First-principles data

We ran PET-MAD-S 1.6 (machine-learned potential) on trigonal C2MoSi (space group P3m1) ((11-20)-plane biaxial strain: +1.5%) and found that its energy relative to the unstrained cell is 6.835 meV/atom and its mean in-plane stress, positive in tension is 6.442 GPa. We ran GGA-PBE on monoclinic Al3As3GaP (space group Cm) and found that its shortest distance from P to its first shell of neighbours is 2.393 Å and its longest distance from P to its first shell of neighbours is 2.416 Å. We ran GGA-PBEsol on hexagonal Al2Ru3 (space group P-6m2) and found that its calculated band gap is 0.0 eV. We ran GGA-PBE on 4H-ZnS (space group P63mc) (+0.8% biaxial strain in the (0001) plane) (remark: without LO-TO splitting) and found that its top optical phonon is 321 cm⁻¹. As measured, unstrained ZnS (F-43m) has a highest zone-centre phonon of 277 cm⁻¹ (Raman scattering at room temperature). We ran MACE-MPA-0 (machine-learned potential) on hexagonal CdIn2O6Si (space group P-6m2) and found that its lowest optical phonon at the zone centre (negative if imaginary) is -174.3 cm⁻¹. When Ta5NbSb2 (space group P-4m2) (-1% biaxial strain in the (001) plane) is calculated with PET-OMAD-S (machine-learned potential), the energy relative to the unstrained cell is 4.532 meV/atom and the mean in-plane stress, positive in tension is -4.052 GPa. When cubic CuIn2 (space group Fm-3m) is calculated with GGA-PBE, the volume is 22 Å³ per atom. We ran GGA-PBE on monoclinic O3SiZn (space group C2/m) ((010)-plane biaxial strain: -1.6%) and found that its volume is 10 Å³ per atom. Experimentally, unstrained O3SiZn (C2/c) has a volume of 11.05 Å³/atom (diffraction). When a sheet of Al2InGaTeSe3 (+1% biaxial strain in its plane) is calculated with LDA (remark: doubtful), the electron affinity is 4.2 eV. We ran GFN1-xTB (tight binding) on WMo3S4Se4 (space group P3m1) (remark: doubtful: it relaxed to a cell whose proportions differ from the given one's by over 8%) and found that its calculated smallest direct gap is 1.074 eV. When a freestanding sheet of GaSe (in-plane εxx = εyy = -1.2%) is calculated with GGA-PBE (remark: without LO-TO splitting), the top optical phonon is 305 cm⁻¹. When orthorhombic Ge2HfSi2Ti (space group F222) is calculated with r²SCAN, the calculated band gap is 0.0 eV.